Computed values

## tetragonal thallium monosulfide in I4/mcm
HSE06 results
formation energy: -0.25 eV/atom
observed: formation enthalpy -52.72 kJ/mol (298 K)

## rock-salt sodium fluoride
HSE06 results
formation energy: -2.81 eV/atom
observed: formation enthalpy -569 kJ/mol, or -2.95 eV/atom (standard enthalpy)

## Eu3Sb4S9 in Pnma
r2SCAN+D3 results
formation energy: -1.16 eV/atom

## cubic Laves phase Fe2Y
rVV10 results
formation energy: -0.08 eV/atom

## aluminum antimonide (AlSb), cell and ions relaxed in r2SCAN+rVV10
RPA results
formation energy: -0.32 eV/atom
observed: formation enthalpy -50.4 kJ/mol, or -0.261 eV per atom

## beryllium hexaaluminate (BeAl6O10) in P21/c
revPBE+D3 results
formation energy: -2.94 eV/atom
observed: BeAl6O10 (phase not stated): formation enthalpy -1344.9 kcal/mol (298 K)

## MnWO4 in P2/c
RPBE results
formation energy: -1.86 eV/atom
observed: formation enthalpy -312 kcal/mol (huebnerite, 298 K)

## α-calcium tetraborate
PET-MAD (a learned potential that was trained on r2SCAN), at its own relaxed structure and not DFT's results
formation energy: -2.81 eV/atom
observed: formation enthalpy -798.8 kcal/mol (single crystal, 298 K)

## diaspore (AlO(OH)) in Pnma
optB88-vdW results
formation energy: -2.51 eV/atom
observed: formation enthalpy -237.5 kcal/mol (diaspore, 298 K, derived from solubility free energy and entropy)

## orthorhombic lithium copper vanadate
PBE+U results
formation energy: -1.95 eV/atom

## Ti5Ge3 in P63/mcm
PBE results
formation energy: -0.70 eV/atom
observed: formation enthalpy -558 kJ/mol (give or take 0.052, by the third law with an estimated entropy, at 298 K, by Knudsen effusion mass spectrometry)

## stannite-type copper cobalt tin sulfide
PBEsol results
formation energy: -0.34 eV/atom

## sulvanite Cu3NbSe4 in P-43m
r2SCAN-L results
formation energy: -0.57 eV/atom

## SnGa4Se7 in Pc
LDA results
formation energy: -0.53 eV/atom

## antifluorite Na2S in Fm-3m, on the r2SCAN structure
RPA results
formation energy: -1.33 eV/atom
observed: formation enthalpy -1.29 eV/atom (cubic, 298 K)

## Ru2USi2 in I4/mmm
LAK results
formation energy: -0.90 eV/atom

## gamma-silver(I) tungstate
vdW-DF-cx results
formation energy: -1.24 eV/atom
observed: Ag2WO4 (phase not stated): formation enthalpy -221.2 kcal/mol, or -1.37 eV/atom (298 K)

## boron antimonide (BSb) in F-43m
BEEF-vdW results
formation energy: 0.38 eV/atom

## Cu2Cs3I5 in Pnma
LAK results
formation energy: -1.17 eV/atom

## fluorite cadmium fluoride in Fm-3m
revTPSS results
formation energy: -2.14 eV/atom
observed: formation enthalpy -690 kJ/mol (298 K)

## CdCu2SiS4 in Pmn21
revPBE+D3 results
formation energy: -0.51 eV/atom

## potassium blue bronze (Mo10K3O30)
vdW-DF2 results
formation energy: -2.33 eV/atom

## fcc palladium hydride
BLYP results
formation energy: 0.09 eV/atom

## B2 RhHf
PBE+D3 results
formation energy: -0.82 eV/atom
observed: formation enthalpy -191.6 kJ/mol (experimental value quoted from Topor and Kleppa)

## Al3Ni2Ce in P6/mmm
vdW-DF-cx results
formation energy: -0.58 eV/atom

## dolomite CaMg(CO3)2 in R-3
r²SCAN results
formation energy: -2.33 eV/atom
observed: formation enthalpy -2326.3 kJ/mol (dolomite, 298 K)

## Heusler MnCo2Si in Fm-3m
PBEsol results
formation energy: -0.45 eV/atom
observed: formation enthalpy -169 kJ/mol (at 298 K, by direct synthesis calorimetry)

## ottemannite Sn2S3 in Pnma
B3LYP results
remark: it relaxed far from the starting structure
formation energy: -0.40 eV/atom
observed: formation enthalpy -263.59 kJ/mol (298 K)

## VOCl in Pmmn
r2SCAN+rVV10 results
formation energy: -2.26 eV/atom
observed: formation enthalpy -138.4 kcal/mol (298 K)

## Ca5(BO3)3F in Cm
r2SCANh results
formation energy: -3.25 eV/atom

## PtLa in Cmcm
revPBE+D3 results
formation energy: -1.04 eV/atom
observed: formation enthalpy -199 kJ/mol (298 K, high temperature calorimetry)

## C15 V2Hf
r2SCAN, corrected for spin-orbit coupling results
formation energy: 0.02 eV/atom